Computed values

| crystal | space group | system | method | computed band gap [eV] | lab value |
|---|---|---|---|---|---|
| GaAl3N4 | R3m | - | DFT (PBEsol) | 2.88 | GaAl3N4 (alloy, P63mc): band gap 5.2 eV (film, doped, 295 K, photoluminescence) |
| SrCe3Hg4 | Im-3m | - | DFT (PBEsol) | 0.00 | - |
| SbP3 | R3 | - | DD-r²SCANH+SOC | 1.14 | - |
| beryllium telluride (BeTe) | F-43m | - | HSE12s | 2.67 | band gap 2.8 eV (zinc blende, 300 K, indirect, optical reflection) |
| SrLa2AlC | P4/mmm | on the lattice of SrLa2AlO | OFR2 | 0.00 | - |
| potassium bisulfide (KHS) | P2_1/m | - | r2SCAN meta-GGA | 3.88 | - |
| CaZnSi | C2/m | - | HSE06 hybrid DFT | 0.00 | - |
| AgZn2GaSe4 | I-42m | - | TASK | 2.06 | - |